silver sulfide (AgS) [C2/c], (010) surface plane, 6.4 Å film by DFT-PBEsol => average nearest-neighbor distance 2.461 angstrom, slab thickness between the outermost nuclei 3.755 angstrom, minimum nearest-neighbour distance 2.459 angstrom
Co [Fm-3m], (001) surface plane, 19.3 Å film by DFT-PBEsol => net spin moment 1.6 μ_B/atom
tin sulfide (SnS$_2$), As substitutional on S (AsS) in a sheet, 1 in 24 by DFT-PBE => cell parameter a 3.701 angstrom, z$_{max}$ − z$_{min}$ of the atomic positions 3.249 angstrom, average distance from the impurity site to the 3 nearest atoms 2.749 angstrom, per-atom area change ΔA/A$_0$ 0.108 %
Ag [Fm-3m], (111) surface, 12.0 Å film by DFT-PBEsol (remark: doubtful: it includes the strain energy of another functional's geometry) => surface energy σ 1.0 J/m2 [experiment: Ag (Fm-3m): mean surface energy = 1.14 J/m² (crystal-vapor)]
NiAl intermetallic [R-3m], (10-10) surface plane, 6.3 Å film by DFT-PBE => WF 4.3 eV [experiment: NiAl (Pm-3m): work function = 4.8 eV (single crystal, (110) face)]
α-quartz SiO$_2$ [P3$_2$21], (0001) surface plane, 9.1 Å film by r²SCAN+D4 (remark: doubtful: it includes the strain energy of another functional's geometry) => surface energy σ 2.7 J/m2 [experiment: SiO2 (quartz, P3121): mean surface energy = 0.78 J/m² (powder)]
Pd$_4$Ag$_5$Sn$_3$ intermetallic [P3m1] by DFT-PBEsol => calculated band gap 0.0 eV
Hf$_2$TaS$_5$Se [Cm], two-dimensional structure, 2 layers by DFT-PBE (remark: doubtful) => WF 5.1 eV
GeSiN$_2$O [P2$_1$], (001) surface plane, 4.8 Å film by DFT-PBEsol => surface energy σ 1.5 J/m2
aluminum gallium nitride (AlGa$_3$N$_4$) [Cm], (010) surface plane, 8.0 Å film by DFT-PBE => calculated band gap 1.8 eV [experiment: Al0.25Ga0.75N (alloy, amorphous): optical gap = 4.1 eV (film, from transmission cutoff near 300 nm, UV-visible transmission)]
Hf2Nb3WN6 [P3m1] by r²SCAN+D3(BJ) => density of electronic states g(E) within roughly 0.4 eV on either side of the Fermi level 0.306 states/eV per atom
RuAg$_2$ intermetallic [Fm-3m], (111) surface plane, 10.8 Å film by DFT-PBE => density of states at the Fermi energy 0.831 states/eV per atom, spin polarization near E$_F$ -75.97 %, largest local spin magnetic moment μ$_{spin}$ 1.778 μB
In$_4$Ga$_2$PAs$_5$ [P3m1], Sn substitutional on As (SnAs) (site 2 of 5), 1 in 15 by DFT-PBEsol => energy of substitution 1.3 eV
zirconium tin sulfide (ZrSnS$_4$) [Imma], neutral S vacancy (VS) (next to 1 Sn and 2 Zr), 24-atom cell by DFT-r2SCAN => average outward displacement of the defect's nearest neighbors 0.091 angstrom, maximum atomic displacement in the host lattice 0.489 angstrom
cesium mercury fluoride (CsHgF$_3$) [P4/mmm], under -1.2% of biaxial strain in the (001) plane by DFT-PBEsol => cell parameter a 4.524 angstrom, length of lattice vector c 4.621 angstrom
wurtzite MgTe, neutral Mg vacancy (VMg), 36-atom cell by DFT-PBE => average outward displacement of the defect's nearest neighbors -0.060 angstrom, maximum atomic displacement in the host lattice 0.131 angstrom